Crystal	Space group	Case	Functional	Remark	Result	measured
B2 TaRu	-	-	LDA (VWN)	-	theoretical band gap 0.0 eV	-
CsCl-type neptunium monoselenide	-	-	PBEsol	-	near-Fermi-level density of states (DOS, window half-width ≈ 0.2 eV) 2.715 states/eV per atom; mean magnitude of the group velocity on the Fermi surface 1.317 10⁵ m/s; spin polarisation of the electronic states near the Fermi level 86.88 %; modulus of rigidity (Hill average) 50.06 GPa; Young's modulus (Voigt–Reuss–Hill average) 127.7 GPa; elastic modulus C11 155.6 GPa	-
Zr6FeCu5	Immm, No. 71	lattice parameters set to Zr6FeCd5 values	PBEsol	-	near-Fermi-level density of states (DOS, window half-width ≈ 0.4 eV) 1.069 states/eV per atom; spin polarisation of the electronic states near the Fermi level -3.69 %; largest local spin magnetic moment μ_spin 1.091 μ_B	-
HgZn3S3Te	R3m	+1.6% biaxial strain in the (0001) plane	PBEsol	-	volume 23 A^3/atom	-
Na2ScPSe2S2	P2/m	-	optPBE-vdW	-	effective mass of electrons 0.26 mₑ	-
PuRhAl	P-62m	-	PBEsol	not the ground state	ΔHf -0.7 eV atom⁻¹	-
ZrTiSn2Se2	P4mm, No. 99	-	PBEsol+SOC	doubtful: it includes the strain energy of another functional's geometry	ΔHf -0.7 eV atom⁻¹	-
Hf3S4SeTe	P3m1, No. 156	-	rev-vdW-DF2	-	volume 24 A^3/atom	-
fcc Ar	Fm-3m	-	rVV10	-	theoretical smallest direct gap 8.361 eV	band gap = 14.15 eV
Cd3PbS4	Pm-3m, No. 221	-	LDA	doubtful: it includes the strain energy of another functional's geometry	ΔHf -0.5 eV atom⁻¹	-
NaLaCu2I6	R-3, No. 148	-	PET-OMat-S (machine-learned potential)	-	modulus of rigidity (Hill average) 5.01 GPa; Young's modulus (Voigt–Reuss–Hill average) 13.55 GPa; ν (Hill average) 0.352; polycrystalline longitudinal sound velocity 2.237 km s⁻¹; vt (polycrystal) 1.068 km s⁻¹; Debye temperature from elastic constants 104.8 K	-
Au2GaSn2	Cmc21, No. 36	-	MACE-MPA-0 (machine-learned potential)	-	modulus of rigidity (Hill average) 13.05 GPa; Young's modulus (Voigt–Reuss–Hill average) 36.17 GPa; ν (Hill average) 0.386; polycrystalline longitudinal sound velocity 2.752 km s⁻¹; vt (polycrystal) 1.188 km s⁻¹; Debye temperature from elastic constants 136.3 K	-
Ni2SnSb	Amm2, No. 38	-	PET-OMat-S (machine-learned potential)	-	compression modulus 107 GPa	-
Ti3S4SeTe	P3m1, No. 156	at 8 GPa	r2SCAN+D3(BJ)	-	volumetric strain -12.78 %	-
Sr2Sc2O5	P4/mmm, No. 123	-3% strain along [100], no Poisson relaxation	SCAN+rVV10	-	directionally averaged hole effective mass (harmonic mean) 1.144 mₑ; ΔE vs. the undeformed cell 8.153 meV atom⁻¹; σ_uniaxial (tensile > 0) -5.913 GPa	-
InGa2AuP4	P-42m, No. 111	-	r2SCAN	-	volume 22 A^3/atom	-
Cr3AlN2	P63/mmc, No. 194	lattice parameters set to Ti3AlN2 values	MS0	-	near-Fermi-level density of states (DOS, window half-width ≈ 0.4 eV) 0.356 states/eV per atom; spin polarisation of the electronic states near the Fermi level 1.35 %; largest local spin magnetic moment μ_spin 2.675 μ_B	-
ZrTi5AlAs2	Amm2	-	HSE06	-	volume 17 A^3/atom	-
Y2CoIr2Pd	C2/m, No. 12	-	LDA	not the ground state	net magnetic moment μ 0.2 μ_B/atom	-
VSnSe3Te	Cm, No. 8	-	OFR2	-	spin polarisation of the electronic states near the Fermi level 50.10 %; largest local spin magnetic moment μ_spin 1.463 μ_B	-
Ni5GaP	P4/mmm	-1.6% biaxial strain in the (100) plane	SCAN+rVV10	-	near-Fermi-level density of states (DOS, window half-width ≈ 0.2 eV) 0.167 states/eV per atom	-
Mn3Ir	I4/mmm, No. 139	ε_biax = -1.2% in the (001) plane	MACE-MPA-0 (machine-learned potential)	-	ΔE vs. the undeformed cell 2.956 meV atom⁻¹; half-trace of the in-plane stress tensor (compression negative) -3.407 GPa	-
Hf3Ta3Si4	Amm2, No. 38	-	optB88-vdW	-	near-Fermi-level density of states (DOS, window half-width ≈ 0.2 eV) 0.311 states/eV per atom	-
HfTaC2	R-3m	-3% biaxial strain in the (10-10) plane, other dimensions held	r2SCAN	doubtful	ΔE vs. the undeformed cell 52.94 meV atom⁻¹	-
Sc2TeSe	R3m, No. 160	R3m-type order, 40% pairs of dissimilar atoms	PBEsol	-	theoretical band gap 0.0 eV	-
ScGa2	Cmcm, No. 63	-	AM05	doubtful: it includes the strain energy of another functional's geometry	ΔHf -0.5 eV atom⁻¹	-
La2MoO6	Ccce	-	PET-OMat-S (machine-learned potential)	-	volume 15 A^3/atom	La2MoO6 (I-42m): volume = 14.85 Å³/atom (diffraction)
Zr4TiN5	R-3m, No. 166	-	PBEsol	-	near-Fermi-level density of states (DOS, window half-width ≈ 0.2 eV) 0.356 states/eV per atom	-
Nb6MoPd	Fmmm, No. 69	-	vdW-DF-cx	-	near-Fermi-level density of states (DOS, window half-width ≈ 0.4 eV) 0.885 states/eV per atom	-
Mg3HgS2Se2	R3m, No. 160	-	r2SCAN	-	ΔHf -1.2 eV atom⁻¹	-
CsHI2	I4/mcm, No. 140	uniaxial [100] strain of -1%	PBEsol	-	volume 40 A^3/atom	-
NiPd2CuSn4	C2/m, No. 12	uniaxial [001] strain of -2.4%	r2SCAN	-	theoretical band gap 0.0 eV	-